DFT results

With PBE, we obtain for EuCo₂Si₂ [I4/mmm, No. 139] a net magnetic moment μ of 1.4 μ_B/atom. Calculations on Mg₅Cu₂O₇ [C2/m, No. 12] with r2SCAN yield a net magnetic moment μ of 0.1 μ_B/atom. Calculations on RuCo₃ [R-3m, No. 166] (-3% biaxial strain in the (0001) plane) with rSCAN yield a net magnetic moment μ of 1.4 μ_B/atom. Calculations on MnCo₃Ni [R3m, No. 160] with r2SCAN+rVV10 yield a net magnetic moment μ of 2.0 μ_B/atom. With PBEsol, we obtain for Nb₂MoVO₈ [Pm, No. 6] a net magnetic moment μ of 0.1 μ_B/atom. In experiments on CoFe (Pm-3m), the saturation moment per atom is 2.42 μB (ordered alloy). Calculations on CoFe [R-3m, No. 166] with r2SCAN yield a net magnetic moment μ of 2.3 μ_B/atom. With optB88-vdW, we obtain for MgHg₂CoO₄ [Cm, No. 8] (on the lattice of MgCd2CoO4) a net magnetic moment μ of 0.0 μ_B/atom. Calculations on VMnFe₄ [P-6m2, No. 187] with PBEsol (remark: doubtful) yield a net magnetic moment μ of 1.1 μ_B/atom. Calculations on Fe2CoPtNi4 [Pmmm] (+1.5% shear strain between [100] and [010]) with PBEsol yield a net magnetic moment μ of 1.3 μ_B/atom. Calculations on MnFe5Se6 [P-3m1] with HSEsol yield a net magnetic moment μ of 0.4 μ_B/atom. Calculations on MnFe₂Ni₉ [Cmmm, No. 65] (+1.6% biaxial strain in the (001) plane, other dimensions held) with BLYP yield a net magnetic moment μ of 1.2 μ_B/atom. With r2SCAN, we obtain for MnFe6Pd [P4/mmm] a net magnetic moment μ of 2.6 μ_B/atom. With revTPSS, we obtain for BiVSi₂S₂ [P4mm, No. 99] a net magnetic moment μ of 0.2 μ_B/atom. Calculations on Mn₃InC [Pm-3m, No. 221] (on the lattice of Ti3InC) with PBEsol yield a net magnetic moment μ of 1.9 μ_B/atom. Calculations on PdCo₂Ni [P2₁/m, No. 11] with PBE yield a net magnetic moment μ of 1.1 μ_B/atom. With PBE, we obtain for CrAlO₂Cl₂ [Pmm2, No. 25] (-1.5% uniaxial strain along [010]) a net magnetic moment μ of 0.5 μ_B/atom. Calculations on HgMnS₂ [Cm, No. 8] with PBE yield a net magnetic moment μ of 0.0 μ_B/atom. Calculations on Cu2Mn2AsSb [P21/m] (-1.5% uniaxial strain along [100]) with PBE yield a net magnetic moment μ of 1.2 μ_B/atom. Calculations on SrFe₂B₂O₆ [I4/mcm, No. 140] with PBE+U yield a net magnetic moment μ of 0.0 μ_B/atom. With rev-vdW-DF2, we obtain for VNbSe₄ [P2₁/c, No. 14] (spins ferromagnetic) a net magnetic moment μ of 0.3 μ_B/atom. With HSEsol, we obtain for HgBa₂CoO₄ [P4/mmm, No. 123] (+1.5% uniaxial strain along [100]) a net magnetic moment μ of 0.4 μ_B/atom. Calculations on a sheet of CrTaSe4 (+1.6% uniaxial strain along a shortest lattice vector) with HSEsol yield a net magnetic moment μ of 0.5 μ_B/atom. With WC, we obtain for molybdenum(IV) oxide [Fm-3m, No. 225] (on the lattice of RhO2) a net magnetic moment μ of 0.7 μ_B/atom. When NdAlGe (I41md) is measured, the saturation moment per atom is 0.9333 μB (noncentrosymmetric tetragonal I4_1md, single crystal, in a saturating field, 2 K, magnetometry). With WC, we obtain for NdAlGe [I4₁md, No. 109] a net magnetic moment μ of 1.2 μ_B/atom. Calculations on Cr₃SnO₈ [C2/m, No. 12] (at 9 GPa) with PBEsol yield a net magnetic moment μ of 0.5 μ_B/atom. Calculations on CoAg [P6₃/mmc, No. 194] (on the lattice of CoPd) with LDA yield a net magnetic moment μ of 0.7 μ_B/atom. With LDA, we obtain for TiFe₃O₆ [R3, No. 146] (+2% biaxial strain in the (0001) plane, other dimensions held) a net magnetic moment μ of 0.4 μ_B/atom. Calculations on SrMnF₄ [I4/mcm, No. 140] (on the lattice of CaMnF4) with PBE yield a net magnetic moment μ of 0.8 μ_B/atom. With r2SCAN, we obtain for Ca₃LaCr₂O₈ [Amm2, No. 38] a net magnetic moment μ of 0.0 μ_B/atom. Calculations on layered Li₂MnO₃ [C2/m, No. 12] (+3% biaxial strain in the (001) plane) with mBJ yield a net magnetic moment μ of 0.0 μ_B/atom. Calculations on Gd₃RuAu₅ [R-3, No. 148] with PBE+U yield a net magnetic moment μ of 2.4 μ_B/atom. In experiments on unstrained FeCo2Si (Fm-3m), the saturation moment per atom is 1.49 μB (at 4.2 or 5 K). With PBE, we obtain for FeCo2Si [Fm-3m] (-1% biaxial strain in the (001) plane) a net magnetic moment μ of 1.3 μ_B/atom.